Q: What does PET-MAD-S 1.6 (machine-learned potential) give for ordered Sc0.5In0.5N (Pmn2_1) (remark: without LO-TO splitting)?
A: The top optical phonon is 602 cm-1.

Task: estimate the r²SCAN result for AgAuPt2Zr8 (I4/mmm) (remark: without LO-TO splitting).
Answer: top optical phonon 233 cm-1

Task: estimate the HSE06+D3 result for ordered Sr0.5Ca0.5I2 (P2/m) (biaxially strained by +2% in the (100) plane, cell otherwise fixed) (remark: without LO-TO splitting).
Answer: top optical phonon 181 cm-1

Q: What does PBEsol give for TaPt5 (Cmmm) (at 8 GPa) (remark: without LO-TO splitting)?
A: The top optical phonon is 194 cm-1.

Task: estimate the r²SCAN result for P3Y2Zr (I4/mmm) (biaxially strained by +1% in the (001) plane, cell otherwise fixed) (remark: without LO-TO splitting).
Answer: top optical phonon 335 cm-1

Task: estimate the r²SCAN result for InSn (P4/mmm) (remark: without LO-TO splitting).
Answer: top optical phonon 81 cm-1

Q: What does r²SCAN give for BaRbSb (P6_3/mmc) (remark: without LO-TO splitting)?
A: The top optical phonon is 135 cm-1.

Q: What does PBEsol give for AlAs2Ga2P (I-4m2) (remark: without LO-TO splitting)?
A: The top optical phonon is 387 cm-1.

Q: What does HSEsol give for Hf2N (P-3m1) (remark: without LO-TO splitting)?
A: The top optical phonon is 529 cm-1.

Task: estimate the r²SCAN result for Fe2TaZr (P4/mmm) (remark: without LO-TO splitting).
Answer: top optical phonon 238 cm-1

Q: What does HSE06 give for AsCa2HgN (P4/mmm) (remark: without LO-TO splitting)?
A: The top optical phonon is 545 cm-1.

Task: estimate the r²SCAN result for Ga2Al2N3As (Cmm2) (remark: without LO-TO splitting).
Answer: top optical phonon 587 cm-1

Task: estimate the PBEsol result for AgCd2Sc (Fm-3m) (under biaxial strain of +1.6% in the (111) plane) (remark: without LO-TO splitting).
Answer: top optical phonon 213 cm-1

Q: What does PBEsol give for AuCs3F6 (P-1) (at a pressure of 4 GPa) (remark: without LO-TO splitting)?
A: The top optical phonon is 600 cm-1.

Task: estimate the PBEsol result for Hf3Sn (P63/mmc) (remark: without LO-TO splitting).
Answer: top optical phonon 162 cm-1

Task: estimate the MACE-MPA-0 (machine-learned potential) result for Al4Rh3Ru (P4/mmm) (remark: without LO-TO splitting).
Answer: top optical phonon 367 cm-1

Q: What does PBEsol give for As2HgNa2Rb2 (R-3m) (remark: without LO-TO splitting)?
A: The top optical phonon is 239 cm-1.

Task: estimate the r²SCAN result for Ag2CdGeSe4 (I-4) (remark: without LO-TO splitting).
Answer: top optical phonon 257 cm-1

Task: estimate the PBEsol result for magnesia (P3m1) (constrained to the ZnO lattice) (remark: without LO-TO splitting).
Answer: top optical phonon 667 cm-1
Experimentally, unstrained MgO (rocksalt, Fm-3m) has a highest zone-centre phonon of 401 cm⁻¹ (powder, IR absorption).

Task: estimate the LDA result for 1T-niobium diselenide (remark: without LO-TO splitting).
Answer: top optical phonon 314 cm-1

Q: What does LDA give for AgO4Sr2 (I4/mmm) (remark: without LO-TO splitting)?
A: The top optical phonon is 712 cm-1.

Q: What does PET-MAD-S 1.6 (machine-learned potential) give for NbPt3 (P4/mmm) (remark: without LO-TO splitting)?
A: The top optical phonon is 236 cm-1.

Task: estimate the PET-MAD-S 1.6 (machine-learned potential) result for AlB2P3 (P3m1) (constrained to the AlB2As3 lattice) (remark: without LO-TO splitting).
Answer: top optical phonon 678 cm-1

Q: What does r²SCAN give for CaPt2SnV (I-4m2) (remark: without LO-TO splitting)?
A: The top optical phonon is 226 cm-1.

Task: estimate the r²SCAN result for AsCl4FFr2O (I4mm) (under uniaxial strain of -2.4% in the [001] direction) (remark: without LO-TO splitting).
Answer: top optical phonon 858 cm-1

Q: What does HSE06 give for Al4Ni (R-3m) (constrained to the AgAl4 lattice) (remark: without LO-TO splitting)?
A: The top optical phonon is 264 cm-1.

Q: What does LDA give for Br6Pb2Sn (R-3m) (at a pressure of 2 GPa) (remark: without LO-TO splitting)?
A: The top optical phonon is 173 cm-1.

Q: What does PBEsol give for ClFeNaO6 (P312) (remark: without LO-TO splitting)?
A: The top optical phonon is 784 cm-1.

Q: What does PBEsol give for ordered SnSe0.8Te0.2 (R-3m) (remark: without LO-TO splitting)?
A: The top optical phonon is 151 cm-1.

Task: estimate the PET-OMAD-S (machine-learned potential) result for O8SiSn2Zr (Cmm2) (remark: without LO-TO splitting).
Answer: top optical phonon 787 cm-1

Q: What does PBEsol give for AuAg (Pmmn) (remark: without LO-TO splitting)?
A: The top optical phonon is 167 cm-1.

Task: estimate the HISS result for CuFSeSr (P4/nmm) (+2% axial strain along [110] at fixed cross-section) (remark: without LO-TO splitting).
Answer: top optical phonon 301 cm-1